DFT results

Crystal; Space group; System; Theory; Remark; Static dielectric constant; lab value
Rb₂Na₂MgZn₃P₄; Fmm2; -; r2SCAN+D4; doubtful; 13.7; -
Na₂GaAlO₄; I4̄; -; PBEsol; -; 7.0; -
CsAuZnTeSe; C2/m; -; PBEsol; -; 10.9; -
magnesium selenide; P4₂/mnm; -; GAM; -; 7.4; -
LiTiRhPb; F4̄3m; -; AM05; -; 36.1; -
Tl₂SrPbBr₆; R3; -; r2SCAN; -; 11.4; -
15R-zinc sulfide; -; uniaxial [11̄00] strain of -3%; r2SCAN; -; 8.3; ZnS (sphalerite, F-43m): static permittivity = 8.32 (single crystal, clamped (constant strain))
Zn2Cd3In2S8; F222; -; PBEsol; doubtful; 10.2; -
Li₂Ga₂Se₃Te; C2; biaxially strained by -2% in the (010) plane; PBEsol; -; 9.2; -
Na₂HgSiSe₄; I4̄2m; -; PBEsol; -; 17.5; -
Na₂LiTlI₄; Cmmm; biaxially strained by +1% in the (010) plane; LDA; -; 12.7; -
Cs3F2I; P-3m1; -; PBEsol; -; 9.5; -
MgIn₂Se₂Te₂; P1; -; r2SCAN; -; 9.7; -
Be₃CdSeTe₃; R3m; lattice parameters set to Be₃ZnSeTe₃ values; r2SCAN; -; 9.2; -
Pd₂P₄S₅O₇; P1; -; r2SCAN; -; 7.0; -
Rb₂PdSeS; C2/m; -; r2SCAN; -; 8.7; -
ScLaO₃; C2/c; -; r2SCAN; -; 35.2; ScLaO3 (Pnma): static permittivity = 30 (298 K)
ordered Mg₀.₅Zn₀.₅S; Pna2₁; biaxially strained by +1% in the (001) plane; r2SCAN; -; 7.5; -
BaHfN₂; P4/nmm; -; r2SCAN; -; 27.7; -
RbZnInBr₆; P312; -; r2SCAN; -; 7.7; -
PbCd2S3; Imm2; -; r2SCAN; -; 10.7; -
strontium hafnate; Cmcm; -; PBEsol; -; 24.6; SrHfO3 (orthorhombic perovskite, Pnma): static permittivity = 26.2 (300 K, parallel-plate capacitance)
CaBi₂O₄; C2/m; -; r2SCAN; -; 26.1; -
Ti3Si4C7; R3m; -1% biaxial strain in the (10-10) plane; PBEsol; doubtful; 19.2; -